| formula | space group | system | functional | remark | result | measured |
|---|---|---|---|---|---|---|
| NiLaO6Cl | P312 | - | PBEsol+SOC | not the ground state | largest atomic spin magnetic moment 1.467 Bohr magnetons; largest single-atom μ_orb (magnitude) 0.117 Bohr magnetons | - |
| Ni3CoSi4 | R3 | biaxially strained by +2% in the (11-20) plane | BEEF-vdW | - | computed bandgap 0.00 eV | - |
| C24H14N2O2Se2 | P21/c | - | HSE06+D3 | - | average volume per atom 10.7 Å³ per atom | - |
| ordered Sc0.2Al0.8N | Immm | - | r²SCAN | - | effective mass of electrons 0.53 m0 | - |
| Sn4Ge7C5 | Pm | - | PET-OMat-S (machine-learned potential) | - | average volume per atom 19.1 Å³ per atom | - |
| Cu7Nb | Fm-3m | - | PBEsol | - | average volume per atom 12.4 Å³ per atom | - |
| Hf2ScLiO6 | R3 | - | evGW@r2SCAN | - | computed bandgap 7.82 eV | - |
| In3AsS3 | Cm | biaxially strained by -1.5% in the (010) plane | HSE06 | - | lattice parameter a 13.61 Å; length of lattice vector b 4.105 Å; c-axis length 7.051 Å; density ρ 4.417 g/cm3; mean NN distance 2.462 Å; minimum first-shell distance around As 2.581 Å | - |
| L10 PtCo | - | biaxially strained by +4.5% in the (001) plane | rSCAN | - | average DOS within approximately ±0.2 eV of the Fermi level 0.939 states/eV per atom; ⟨v_F⟩ 3.576 10⁵ m/s; spin polarization near the Fermi level -74.10 %; largest atomic spin magnetic moment 2.183 Bohr magnetons; E_strain 49.55 meV atom⁻¹; average of the two in-plane principal stresses (tension taken as positive) 11.56 GPa | PtCo (P4/mmm): ordered moment = 1.7 μB (for Co, on a powder) |
| Sc3Au2In | P4/mmm | - | r2SCAN-L | - | average DOS within approximately ±0.2 eV of the Fermi level 0.755 states/eV per atom | - |
| niobium monoselenide | Cmcm | - | PBEsol | - | average DOS within approximately ±0.4 eV of the Fermi level 0.692 states/eV per atom; G_H 84.09 GPa; VRH Young's modulus 215.7 GPa; Poisson's ratio (Voigt–Reuss–Hill average) 0.283; longitudinal wave speed c_L in a polycrystal 5.794 km/s; S-wave velocity of the polycrystalline material 3.190 km/s | - |
| ordered Al0.5Ga0.5 | Amm2 | - | PBEsol | - | formation enthalpy 0.05 eV per atom | - |
| Y2SeO6 | I-42m | -3% biaxial strain in the (110) plane | HSE06 | - | computed bandgap 5.45 eV | - |
| CrP2 | P63/mmc | - | r²SCAN | - | Debye temperature from elastic constants 570.3 K | - |
| Al3Co4Si | P4/mmm | under 10 GPa | PBEsol | - | lattice parameter a 2.756 Å; c-axis length 11.11 Å; density ρ 6.780 g/cm3; mean NN distance 2.372 Å; minimum first-shell distance around Si 2.334 Å; longest Si–neighbour distance in the first coordination sphere 2.334 Å | - |
| cesium manganese tribromide | Pm-3m | - | GAM | - | effective mass of electrons 0.85 m0 | - |
| Ba5Hf4O13 | I4/mmm | - | r²SCAN | - | average volume per atom 15.1 Å³ per atom | - |
| CF3I | Cmce | - | rVV10 | doubtful: this method may have relaxed the cell to another structure than the given one; without LO-TO splitting | highest optical phonon frequency at Γ 1088 cm^-1 | - |
| C4N5S3 | P-1 | under 2 GPa | rVV10 | - | average volume per atom 12.5 Å³ per atom | C4N5S3 (P-1) at ambient pressure: volume = 13.91 Å³/atom (293 K, diffraction) |
| Mo | Pm-3n | - | PBEsol | - | average volume per atom 15.5 Å³ per atom | Mo (Im-3m): volume = 15.59 Å³/atom (diffraction) |
| ordered AlAs0.25Sb0.75 | I-42m | - | PBEsol | - | lowest zone-centre optic mode frequency (negative when imaginary) 67.00 cm^-1 | - |
| CaGe4O9 | C2 | biaxially strained by +1% in the (010) plane | PBEsol | doubtful | harmonic average of the effective mass of holes over crystal directions 3.444 m0 | - |
| PbIrNb | F-43m | - | PBEsol | - | lowest zone-centre optic mode frequency (negative when imaginary) 158.2 cm^-1; signed birefringence (n_ε − n_ω) 0.000 | - |
| TlLaS2 | R-3m | cell parameters taken from ErTlS2 | HSE06 | - | computed minimum direct band gap 2.594 eV | - |